Calculated properties

[PET-OMAD-S (machine-learned potential)] Al₂AgCuTe₄ in #82: volume = 28 Å³/atom
[rVV10] CdSrAsI in #166, (0001) plane strained biaxially by +1%: volume = 33 Å³/atom
[GGA-PBEsol] Ga4B2N4AsP in Cm: volume = 12 Å³/atom
[GGA-PBEsol] InS in Pnnm: volume = 23 Å³/atom [experiment: volume 23.29 Å³/atom (diffraction)]
[r2SCAN meta-GGA] Nb₃ZrC₃ in #160: volume = 13 Å³/atom
[mBEEF] BeNaAs in #129: volume = 17 Å³/atom [experiment: BeNaAs (P63/mmc): volume 18.85 Å³/atom (diffraction)]
[GGA-PBEsol] IrCsSe₂ in #194: volume = 25 Å³/atom
[PET-OMat-S (machine-learned potential)] Ni₄ScMg in #216: volume = 13 Å³/atom
[PET-OMAD-S (machine-learned potential)] VNb₂Ta₄ in #65: volume = 17 Å³/atom
[GGA-PBEsol] manganese aluminum in #221, (111) plane strained biaxially by +2%: volume = 13 Å³/atom
[AM05] Sn3Ge8Pb in P3m1: volume = 27 Å³/atom
[DFT-LDA] CdAlSbTe in R3m: volume = 30 Å³/atom
[PET-OMAD-S (machine-learned potential)] magnesium sulfate in #63, at 2.5 gigapascals: volume = 11 Å³/atom [experiment: MgSO4 (Cmcm) at ambient pressure: volume 11.03 Å³/atom (300 K, diffraction)]
[r2SCAN meta-GGA] potassium calcium bromide in #63, (001) plane strained biaxially by -0.75%: volume = 32 Å³/atom
[optPBE-vdW] ZnCdMgTe₃ in #44: volume = 34 Å³/atom
[PET-OMat-S (machine-learned potential)] Ga₂CuNi in #119: volume = 13 Å³/atom
[GGA-PBEsol] GaRuSr₂N in #123: volume = 21 Å³/atom
[GGA-PBEsol] SnRh₂Y in #139: volume = 18 Å³/atom
[Tersoff (force field)] ZnO in F-43m, +3% uniaxial strain along [001]: volume = 12 Å³/atom [experiment: unstrained ZnO (P63mc): volume 11.80 Å³/atom (diffraction)]
[PET-MAD-S 1.6 (machine-learned potential)] MgZnO2 in P3m1, 3 + 3 superlattice: volume = 12 Å³/atom
[MACE-MPA-0 (machine-learned potential)] ZrKTe₂ in #160: volume = 32 Å³/atom
[GGA-PBEsol] Fe₆La₃Si₂Ge in #12 (remark: doubtful: it relaxed to a cell whose proportions differ from the given one's by over 8%): volume = 18 Å³/atom
[PET-MAD-S 1.6 (machine-learned potential)] ordered Ta₀.₂₅Nb₀.₇₅VAl in #25, (001) plane strained biaxially by -0.5%: volume = 16 Å³/atom
[HSE06 hybrid DFT] LaIrCoO6 in P312: volume = 13 Å³/atom
[DFT-LDA] lithium hydrogen selenide in #40: volume = 17 Å³/atom
[SOGGA] Ba2Zn4Bi3P in C222, +3% biaxial strain in the (001) plane: volume = 26 Å³/atom
[GGA-PBEsol] Li3In in Fm-3m, at 3 GPa: volume = 16 Å³/atom
[rVV10] 3R-molybdenum diselenide in #160, -3% [112̄0] uniaxial strain: volume = 21 Å³/atom
[MEAM (force field)] CoMn in R-3m: volume = 12 Å³/atom
[PET-OMat-S (machine-learned potential)] NiLi3 in P4/mmm: volume = 14 Å³/atom
[N12] PdSr₂ in #225: volume = 34 Å³/atom
[MS1] VMgNaO₄ in #63: volume = 12 Å³/atom